Calculated properties

Calculations on SrMg2Ti2O7 in Imm2 with MS1 yield a volume of 11 Å³ per atom.

With DFT-r2SCAN, we obtain for P1 Sc1 Se1 Zr1 in R3m a volume of 20 Å³ per atom.

Calculations on Au1 Ni4 Sc1 in F-43m (+2.4% uniaxial deformation along [111]) with DFT-r2SCAN yield a volume of 13 Å³ per atom.

With PET-OMAD-S+D3(BJ) (machine-learned potential), we obtain for KLiBeTe2 in P3m1 a volume of 25 Å³ per atom.

Calculations on Cu1 Pd1 Ti6 in Pm-3 with DFT-PBEsol yield a volume of 15 Å³ per atom.

Calculations on Y3GaAlN5 in I4mm with DFT-PBEsol yield a volume of 13 Å³ per atom.

With r²SCAN+SOC, we obtain for Ac1 F6 Ga1 in R-3m a volume of 13 Å³ per atom.

Calculations on Au5Sn in R32 with r²SCAN+rVV10 yield a volume of 18 Å³ per atom. Experimentally, it has a volume of 17.88 Å³/atom (diffraction).

Calculations on Al1 Ga1 P2 Se2 Te6 in P1 with r²SCANh yield a volume of 32 Å³ per atom.

With DFT-r2SCAN, we obtain for rock-salt TiC a volume of 10 Å³ per atom. Measurements on it find a volume of 10.13 Å³/atom (diffraction).

Calculations on In6AlAs6Sb in R3m (at 4 GPa) with DFT-r2SCAN yield a volume of 27 Å³ per atom.

Calculations on Ba4LiZn in P4/mmm with r²SCAN+SOC yield a volume of 47 Å³ per atom.

With vdW-DF-C09, we obtain for F6 Na3 Zn1 in C2/m a volume of 13 Å³ per atom.

Calculations on Bi1 Li1 S2 in R-3m (-0.75% (0001) biaxial strain) with SevenNet-0 (machine-learned potential) yield a volume of 22 Å³ per atom.

Calculations on hexagonal MoSi2 (+2.4% (10-10) biaxial strain) with BEEF-vdW yield a volume of 14 Å³ per atom. Experimentally, unstrained MoSi2 (I4/mmm) has a volume of 13.42 Å³/atom (diffraction).

Calculations on C1 Ge4 Si3 in Pm with GFN1-xTB (tight binding) (remark: doubtful: it relaxed to a cell whose proportions differ from the given one's by over 8%) yield a volume of 20 Å³ per atom.

Calculations on Cd1 Ti3 in P6_3/mmc with PET-OMAD-S (machine-learned potential) yield a volume of 17 Å³ per atom.

With r²SCAN+D3(BJ)-ATM, we obtain for Cd2 Mg1 S3 in P-3m1 a volume of 19 Å³ per atom.

With HSE06+D3(BJ), we obtain for Se2 Sn1 Zn1 in R3m (4 GPa) a volume of 24 Å³ per atom.

Calculations on Mo3 Nb5 in P4/mmm (6 GPa) with DFT-r2SCAN yield a volume of 17 Å³ per atom.

Calculations on Al2 Mg2 S3 Te2 in P-3m1 with r²SCAN+D4 yield a volume of 24 Å³ per atom.

Calculations on C2 Ga1 V3 in P6_3/mmc with r²SCAN+SOC yield a volume of 11 Å³ per atom.

Calculations on Au1 Cu2 In1 Sn2 in P-4m2 with HISS yield a volume of 20 Å³ per atom.

With r²SCAN+rVV10, we obtain for AlSnTe3 in P-31m a volume of 32 Å³ per atom.

With DFT-r2SCAN, we obtain for Al2 C1 in P-3m1 a volume of 15 Å³ per atom.

With PBE0, we obtain for Cl2 I1 Na1 in C2/c (-1% (001) biaxial strain) a volume of 32 Å³ per atom.

With DFT-HSE06, we obtain for SrSnF6 in Fm-3m a volume of 21 Å³ per atom.

With DFT (LDA), we obtain for rock-salt ScSe in Fm-3m (-0.75% (110) biaxial strain) a volume of 19 Å³ per atom. In the lab, unstrained ScSe (Fm-3m) shows a volume of 20.09 Å³/atom (diffraction).

With DFT-r2SCAN, we obtain for ZrNb3C4 in Pm-3m a volume of 12 Å³ per atom.

With PET-OMat-S (machine-learned potential), we obtain for ordered HgSe0.75Te0.25 in R3m a volume of 32 Å³ per atom.

With DFT-PBEsol, we obtain for Cd1 Cs2 La2 S6 Zn1 in Amm2 a volume of 29 Å³ per atom.

With r²SCAN+D3(BJ)-ATM, we obtain for Be3 Cd1 Se2 Te2 in Fmm2 a volume of 22 Å³ per atom.